Simulation summary

Ta-Nb-Sn compound Ta$_{3}$Nb$_{3}$Sn$_{2}$ (Pmm2), +2% uniaxial strain parallel to [100] by PBEsol => atomic volume 18.3 Å³ per atom
2H-tungsten diselenide (P6$_{3}$/mmc), ε$_{biax}$ = -2% in the (0001) plane by PBE+D3(BJ) => atomic volume 19.2 Å³ per atom; vs measured: unstrained WSe2 (P63/mmc): volume 20.15 Å³/atom (diffraction)